{"formula": "ordered NiP0.5As0.5 (11-20) surface", "sg": "P-6m2, #187", "case": "7.0 Å film", "xc": "r²SCAN", "remark": "doubtful: it includes the strain energy of another functional's geometry", "γ_surf [J/m^2]": 1.1}
{"formula": "GeBi2Sb2Te7", "sg": "P3m1, #156", "xc": "GGA-PBEsol", "remark": "doubtful: it includes the strain energy of another functional's geometry", "formation energy from the elements [eV/atom]": -0.2}
{"formula": "Lu2Pd2Pb", "sg": "P4/mbm", "case": "neutral Lu vacancy, 30-atom cell, from the pure elements", "xc": "PET-OMat-S (machine-learned potential)", "formation enthalpy [eV]": 2.8}
{"formula": "ordered In0.4Ga0.4Al0.2P (010) surface", "sg": "Imm2, #44", "case": "6.0 Å film", "xc": "GGA-PBEsol", "mean nearest-neighbour distance [Å]": 2.398, "slab thickness between the outermost nuclei [Å]": 4.505, "shortest interatomic distance d_min [Å]": 2.342}
{"formula": "LaCoCuSi2", "sg": "I-4m2, #119", "case": "Zn incorporated on the Co sublattice, 1 in 5", "xc": "PET-OMat-S (machine-learned potential)", "ΔE_sub [eV]": -0.1}
{"formula": "HfTiN2", "sg": "P4/mmm", "xc": "BLYP", "DOS near EF (about ±0.4 eV) [states/eV per atom]": 0.400}
{"formula": "ordered In0.5Ga0.5S0.5Se0.5", "sg": "P6_3mc, #186", "case": "nanosheet, 2 layers", "xc": "HSE06@PBE", "remark": "doubtful", "ionization energy [eV]": 6.4}
{"formula": "Sb2S3", "sg": "Pnma, #62", "case": "nanosheet, 1 layer", "xc": "HSE", "theoretical E_gap [eV]": 1.8, "observed": "bulk Sb2S3 (orthorhombic stibnite, Pnma): band gap 1.7 eV (single crystal, optical absorption)"}
{"formula": "Hf2Zr2CN3", "sg": "R3m, #160", "xc": "MACE-MPA-0 (machine-learned potential)", "stiffness matrix element C44 [GPa]": 168.1, "polycrystalline Poisson's ratio ν (Hill average)": 0.256}
{"formula": "In2GaP2As (100) surface", "sg": "Imm2, #44", "case": "4.2 Å film", "xc": "HSE06@PBE", "theoretical E_gap [eV]": 2.5}
{"formula": "ordered Mg0.5Cd0.5S", "sg": "P3m1, #156", "case": "neutral Cd vacancy, 36-atom cell", "xc": "r²SCAN", "mean radial shift ⟨Δr⟩ of the defect's first neighbours (negative if inward) [Å]": -0.053, "maximum change in position of a host atom [Å]": 0.093}
{"formula": "CdI2-type MgI2", "sg": "P-3m1, #164", "case": "nanosheet, 1 layer", "xc": "CHGNet 0.3.0+D3(BJ) (machine-learned potential)", "cleavage energy [J/m^2]": 0.3}
{"formula": "ordered CaSe0.5Te0.5 (11-20) surface", "sg": "R3m, #160", "case": "7.1 Å film", "xc": "GGA-PBEsol", "electron affinity (EA) [eV]": 2.7}
{"formula": "bulk Janus 3R-MoSSe", "case": "nanosheet, 4 layers", "xc": "PBE+D3(BJ)", "mean nearest-neighbour distance [Å]": 2.445, "vertical distance between the top and bottom atoms [Å]": 21.74, "average interlayer distance d [Å]": 6.167}
{"formula": "ordered InSe0.5S0.5", "case": "nanosheet", "xc": "PBE+D3", "theoretical largest gap near EF [eV]": 1.802, "theoretical energy separation between the highest filled and lowest empty states [eV]": 1.802}
{"formula": "w-BN (11-20) surface", "case": "12.8 Å film", "xc": "PBE0@PBE", "electron affinity (EA) [eV]": 1.7, "observed": "BN (cubic, F-43m): electron affinity -0.3 eV"}
{"formula": "HfSiSn2O8", "sg": "Immm, #71", "xc": "AM05", "directionally averaged hole effective mass (harmonic mean) [m_e]": 1.693}
{"formula": "TiO2", "sg": "Pnma", "case": "(010) surface, 7.5 Å film", "xc": "MACE-MPA-0 (machine-learned potential)", "remark": "doubtful", "γ_surf [J/m^2]": 0.4, "observed": "TiO2 (rutile, P42/mnm): mean surface energy 2.2 J/m² (calorimetry)"}
{"formula": "CSi3 (11-20) surface", "sg": "R3m, #160", "case": "9.9 Å film", "xc": "DFT-LDA", "DOS near EF (about ±0.2 eV) [states/eV per atom]": 0.306}
{"formula": "NbSeTe", "sg": "P6_3mc, #186", "case": "nanosheet, 2 layers", "xc": "PBE+D3(BJ)", "theoretical E_gap [eV]": 0.0}
{"formula": "Rb2CaH4 (001) surface", "sg": "I4/mmm, #139", "case": "21.9 Å film", "xc": "r²SCAN", "theoretical minimum direct energy gap [eV]": 3.642}
{"formula": "ordered AlP0.5Sb0.5 (11-20) surface", "sg": "R3m, #160", "case": "6.2 Å film", "xc": "GGA-PBE", "mean nearest-neighbour distance [Å]": 2.442, "slab thickness between the outermost nuclei [Å]": 4.968, "shortest interatomic distance d_min [Å]": 2.336}
{"formula": "4H-GaSe", "xc": "DFT-LDA", "remark": "doubtful: it includes the strain energy of another functional's geometry", "formation energy from the elements [eV/atom]": -0.5, "observed": "GaSe (P-6m2): formation enthalpy -159 kJ/mol (298 K)"}
{"formula": "LiNbO3-type LiTaO3", "xc": "GGA-PBEsol", "theoretical density [g/cm3]": 7.442, "mean nearest-neighbour distance [Å]": 1.945, "a [Å]": 5.144, "lattice parameter c [Å]": 13.78, "average distance from Ta to its 6 nearest neighbors [Å]": 1.990, "observed": "density 7450 kg/m³ (single crystal, trigonal 3m), a = 5.153, c = 13.767 Å (powder XRD)"}
{"formula": "rock-salt YbS", "sg": "Fm-3m", "case": "(001) surface, 14.1 Å film", "xc": "r²SCAN", "remark": "doubtful", "mean nearest-neighbour distance [Å]": 2.747, "shortest interatomic distance d_min [Å]": 2.699}
{"formula": "KPd2O3", "sg": "R-3m", "case": "neutral O vacancy, 24-atom cell, from the pure elements", "xc": "SevenNet-l3i5 (machine-learned potential)", "formation enthalpy [eV]": 2.1}
{"formula": "CoPtGeSi", "sg": "Pmc2_1, #26", "xc": "GGA-PBEsol", "mean atomic volume [Å³ per atom]": 14}
{"formula": "Co3Ni3P4", "sg": "Pmm2", "case": "neutral P-on-Co antisite (site 2 of 2), 30-atom cell", "xc": "r²SCAN", "remark": "doubtful: the average over energy may be far from the value at the Fermi level itself, and can even change the other way", "DOS near EF (about ±0.4 eV) [states/eV per atom]": 0.403}
{"formula": "MgLa6Al", "sg": "P4/mmm", "case": "Pb substituting for Mg, 1 in 4", "xc": "GGA-PBE", "DOS near EF (about ±0.4 eV) [states/eV per atom]": 1.202}
{"formula": "ordered W0.25Mo0.75S2", "sg": "Pmm2, #25", "xc": "HSE", "theoretical largest gap near EF [eV]": 1.355, "theoretical energy separation between the highest filled and lowest empty states [eV]": 1.355}
{"formula": "HfMoN2 (11-20) surface", "sg": "P-6m2, #187", "case": "8.8 Å film", "xc": "GGA-PBEsol", "work function [eV]": 4.1}
{"formula": "Pt6ZnAl", "sg": "P4/mmm, #123", "xc": "GGA-PBEsol", "a [Å]": 3.879, "lattice parameter c [Å]": 7.725, "theoretical density [g/cm3]": 18.04, "mean nearest-neighbour distance [Å]": 2.729, "average distance from Pt to its 12 nearest neighbors [Å]": 2.739}